First-principles data

[r2SCAN] tetragonal Pb2BeSn2Te5 in P4mm: volume = 30.3 Å³ per atom
[PET-MAD-S 1.6 (machine-learned potential)] orthorhombic HfZrGe2O8 in Pmm2, pressure: 7.5 GPa: volume = 10.2 Å³ per atom
[LDA] 1T-SnSe2 in P-3m1, -0.75% uniaxial strain along [1-100]: volume = 24.4 Å³ per atom [lab value: unstrained SnSe2 (P-3m1): volume = 25.64 Å³/atom (diffraction)]
[rev-vdW-DF2] tetragonal NiC3P4 in I-42m, pressure: 4 GPa: volume = 11.2 Å³ per atom
[PBE] orthorhombic Sc2PtNi2Si2 in Pbam: volume = 14.8 Å³ per atom
[rSCAN] cubic NaIn3 in Pm-3m: volume = 25.1 Å³ per atom
[GFN1-xTB (tight binding)] trigonal Ge7Sn in P3m1: volume = 25.2 Å³ per atom
[PBE] rock-salt CaS in Fm-3m: volume = 23.5 Å³ per atom [lab value: volume = 23.03 Å³/atom (diffraction)]
[PBE] Pb3CdSe4 in C2/m: volume = 28.6 Å³ per atom
[PBEsol] GaSb in Pa-3: volume = 26.0 Å³ per atom
[MACE-MPA-0 (machine-learned potential)] cristobalite-type AlPO4 in I-4: volume = 16.4 Å³ per atom [lab value: AlPO4 (P3121): volume = 12.89 Å³/atom (diffraction)]
[PBEsol] monoclinic IrPtNi2Si4 in Pm: volume = 13.3 Å³ per atom